We ran r2SCAN+rVV10 on BiCu(CO3)2 (No. 14) and found that its formation energy is -1.24 eV/atom.
When ordered Cs0.4K0.2Li0.4I (No. 12) is calculated with r²SCAN, the bulk modulus is 12 GPa.
When Y2ZrN2S2 (No. 140) is calculated with r2SCAN+rVV10, the magnetic moment is 0.00 μB/atom.
When the TiPd2Zn(111) surface (No. 225) is calculated with GGA-PBEsol, the surface energy is 1.91 J/m2.
When wurtzite InP (No. 186) is calculated with r2SCAN+rVV10, the magnetic moment is 0.00 μB/atom.
When CuCo2Se3 (No. 62) is calculated with r2SCAN+rVV10, the calculated band gap is 0.00 eV.
When Nb5N4 (No. 157) is calculated with r²SCAN, the formation energy is -1.19 eV/atom.
We ran r²SCAN on Zn3O2 (No. 36) and found that its formation energy is -1.26 eV/atom.
When the YCoC(101) surface (No. 131) is calculated with GGA-PBEsol, the work function is 3.11 eV.
When MnReN2 (No. 160) is calculated with r²SCAN (remark: the magnetic order is undecided), the magnetic moment is 1.01 μB/atom.
We ran r2SCAN+U on LiVSiO4 (No. 91) and found that its formation energy is -2.75 eV/atom.
When fcc Ir (No. 225) is calculated with r²SCAN, the formation energy is 0.00 eV/atom.
When BaHgICl (No. 129) is calculated with r²SCAN, the volume is 38.5 Å³/atom.
When Bi2VTe5 (No. 123) is calculated with r2SCAN+rVV10, the largest atomic moment is 2.57 μB, the magnetisation is 0.14 T, the size of the spin polarisation at Fermi level is 8 % and the lead of parallel spins over the best other order is 39 meV per magnetic atom.
When ordered PtHg0.5Cd0.5 (No. 123) is calculated with r²SCAN, the bulk modulus is 161 GPa.
We ran r²SCAN on CaAlF5 (No. 63) and found that its volume is 12.6 Å³/atom. In experiments on CaAlF5 (C2/c), the volume is 13.09 Å³/atom (diffraction).
When K2SiC23N(PF6)F6 (No. 1) is calculated with r2SCAN+rVV10, the magnetic moment is 0.00 μB/atom.
We ran r²SCAN on Zr3O (Imma) and found that its magnetic moment is 0.00 μB/atom.
We ran r²SCAN on K2O (No. 141) and found that its shear modulus is 4 GPa and its Young's modulus is 12 GPa.
We ran HSE on ZnGa2Se4 (No. 112) and found that its volume is 24.5 Å³/atom.
When CuNbPtS4 (No. 82) is calculated with r²SCAN, the density is 4.98 g/cm³, the energy above competing phases is 189 meV/atom and the cohesive energy is 4.60 eV/atom.
We ran HSE on Ag4WO5 (No. 82) and found that its magnetic moment is 0.00 μB/atom.
When CaSO4 (P3121) is calculated with r²SCAN, the volume is 12.5 Å³/atom. Experiment gives CaSO4 (Cmcm) a volume of 12.73 Å³/atom (diffraction).
We ran r2SCAN+rVV10 on Ag2TiNbS4 (No. 143) and found that its density is 5.42 g/cm³, its energy above competing phases is 10 meV/atom, its cohesive energy is 4.82 eV/atom and its states at Fermi level is 0.18 per eV per atom.